T′-La2PdO4 (I4/mmm), at 6 GPa | DFT (r2SCAN) | lattice parameter along the a axis: 4.026 Å | c lattice constant: 12.30 Å | volumetric mass density: 7.468 g/cm3 | average nearest-neighbor distance ⟨dNN⟩: 2.212 Å | smallest first-neighbour distance of lanthanum: 2.361 Å | distance from lanthanum to the furthest atom in its first coordination sphere: 2.361 Å [observed: La2PdO4 (I4/mmm) at ambient pressure: a = 4.055, c = 12.62 Å (powder), density 7.177 g/cm³ (powder, X-ray)]
InLiO (C2/m) | DFT (r2SCAN) | volume per atom: 16.4 A^3/atom
HfTiO4 (F-43m) | DFT (LDA) | calculated band-gap energy: 4.07 eV [observed: HfTiO4 (orthorhombic, Pbcn): optical gap 3.42 eV (film, annealed, indirect allowed transition, XPS Hf:Ti 0.38:0.62, optical absorption)]
ScYAl2N4 (P2/m) | SevenNet-0+D3(BJ) (machine-learned potential) | volume per atom: 10.7 A^3/atom
Cd2GeSiN4 (Pc), on the lattice of Cd2SnSiN4 | HSE06@PBE | calculated band-gap energy: 1.69 eV
GaAs (R-3m) | LAK | volume per atom: 24.4 A^3/atom [observed: GaAs (F-43m): volume 22.59 Å³/atom (diffraction)]
Hf3NbN4 (C2/m), -1.2% (010) biaxial strain | DFT-PBE | average DOS within approximately ±0.2 eV of the Fermi level: 0.323 states/eV per atom | strain-induced change in total energy: 5.516 meV per atom | average in-plane stress (tensile positive): -6.493 GPa
sphalerite (ZnS), (001) biaxial strain, ε∥ = +1%, ε⊥ = 0 | DFT-PBEsol | average nearest-neighbor distance ⟨dNN⟩: 2.334 Å | smallest first-neighbour distance of zinc: 2.334 Å | distance from zinc to the furthest atom in its first coordination sphere: 2.334 Å